r²SCAN run on tetragonal Cs3ReO4 (cesium rhenium oxide) [I-42m, No. 121] finished: volume = 24 Å³ per atom
GGA-PBEsol run on Mn2Fe3Sn3 [Pmmm] finished: volume = 15 Å³ per atom
BEEF-vdW run on monoclinic C22H14N2 [P21/c, No. 14], at a pressure of 2 GPa finished: volume = 9 Å³ per atom [experiment: C22H14N2 (P21/c) at ambient pressure: volume 9.59 Å³/atom (293 K, diffraction)]
rev-vdW-DF2 run on monoclinic AsOF [P21, No. 4], starting from the P1 structure finished: volume = 16 Å³ per atom
GGA-PBEsol run on thoreaulite (SnTa2O6) finished: volume = 13 Å³ per atom [experiment: SnTa2O6 (Cc): volume 12.85 Å³/atom (diffraction)]
PET-OMat-S (machine-learned potential) run on Pd2AuAgSn4 [P-3m1] finished: volume = 22 Å³ per atom
PET-OMat-S (machine-learned potential) run on tetragonal InGa6P7 (indium gallium phosphide) [I-4m2, No. 119] finished: volume = 22 Å³ per atom
r²SCAN+D3(BJ)-ATM run on Sc3Hf2N4 [R-3m] finished: volume = 13 Å³ per atom
CHGNet 0.3.0+D3(BJ) (machine-learned potential) run on monoclinic C2H4N4 [P21/c, No. 14], at a pressure of 1.5 GPa finished: volume = 9 Å³ per atom [experiment: C2H4N4 (P21/c) at ambient pressure: volume 10.49 Å³/atom (diffraction)]
MACE-MPA-0 (machine-learned potential) run on monoclinic Sr5N2Se2 [C2/m, No. 12], biaxially strained by -3% in the (001) plane finished: volume = 26 Å³ per atom
PET-OMat-S (machine-learned potential) run on tetragonal intermetallic TiCo4Al3 [P4/mmm, No. 123], biaxially strained by -1.2% in the (110) plane finished: volume = 12 Å³ per atom
MACE-MPA-0 (machine-learned potential) run on trigonal intermetallic IrAgCu2Ga4 [P3m1, No. 156] finished: volume = 16 Å³ per atom
r²SCAN run on orthorhombic ordered Hf0.5Zr0.5SnAs [Pmma, No. 51] finished: volume = 22 Å³ per atom
r²SCAN run on GaAl4N5 [I4/m], -3% uniaxial strain along [100] finished: volume = 8 Å³ per atom
PET-OMat-S (machine-learned potential) run on tetragonal Ag2CdSiTe4 [I-42m, No. 121] finished: volume = 32 Å³ per atom
HISS run on monoclinic intermetallic HfAu4Ag [C2/m, No. 12] finished: volume = 18 Å³ per atom